DFT (PBE) predicts that Cu2O (Pn-3m) has a Poisson's ratio (Hill average) of 0.467, a longitudinal speed of sound in a polycrystal of 4.554 km/s, a transverse speed of sound in a polycrystal of 1.127 km/s and an elastic Debye temperature of 161.1 K. In experiments on it, the Poisson's ratio is 0.454 (single crystal, ultrasonic), the longitudinal speed of sound is 4.5 km/s (single crystal) and the Debye temperature is 182 K (298 K, from Debye-Waller factor, using heavy-atom mass only, X-ray diffraction).